First-principles data

With HSEsol, we obtain for Ir10NiAg [I4/mmm, tetragonal] a computed band gap of 0.00 eV.

Calculations on BaSi2 (barium disilicide) [P4332, cubic] (+1% biaxial strain in the (111) plane) with DFT (PBEsol) (remark: without LO-TO splitting) yield a highest zone-center phonon of 364 cm-1. As measured, BaSi2 (orthorhombic, Pnma) has a highest zone-centre phonon of 486 cm⁻¹ (film, Raman microscopy).

Calculations on NaLiSn2F6 [R3] with PET-MAD-S 1.6 (machine-learned potential) yield a volume of 15.4 Å³/atom.

Calculations on Ca3Zn2Ga [P4/mmm, tetragonal] (+1% biaxial strain in the (100) plane) with MS-B86bl yield a density of states within about 0.2 eV of the Fermi level of 0.550 states/eV per atom, an energy relative to the unstrained cell of 1.391 meV/atom and a mean in-plane stress, positive in tension of 0.792 GPa.

With DFT (PBEsol), we obtain for Ca2PtO4 [Pbam, orthorhombic] (remark: doubtful) a hole mass (harmonic mean over directions) of 1.991 m_e.

With PET-MAD-S 1.6+D3(BJ) (machine-learned potential), we obtain for ordered In0.6Al0.4As [Imm2, orthorhombic] a volume of 25.7 Å³/atom.

With DFT (PBEsol), we obtain for K2LiScI2Br4 [I4/m, tetragonal] (+1.5% biaxial strain in the (110) plane) a computed band gap of 2.85 eV.

With DFT (r2SCAN), we obtain for ordered Cs0.5K0.5AgO2 [C2, monoclinic] a lattice constant a of 6.973 Å, a lattice constant b of 9.489 Å, a lattice constant c of 5.831 Å, a density of 4.106 g/cm³, a mean distance to the nearest neighbour of 2.207 Å and a β of the conventional cell of 108.7 °.